formula	space group	case	method	result	experiment
In2AlGaO6	No. 146	-3% (0001) biaxial strain	PBE	lattice constant a 5.107 angstrom; c lattice constant 14.12 angstrom; crystal density 6.596 g/cm3; ⟨d_NN⟩ 1.948 angstrom; distance from indium to the closest atom in its first coordination shell 2.099 angstrom; distance from indium to the furthest atom in its first coordination sphere 2.269 angstrom	-
C14 ScFe2	P63/mmc	spins ferromagnetic	PBEsol	net magnetization 0.8 μ_B/atom	ScFe2 (P63/mmc): net moment = 0.773 μB/atom (at 4 K, from magnetisation isotherms, on a powder)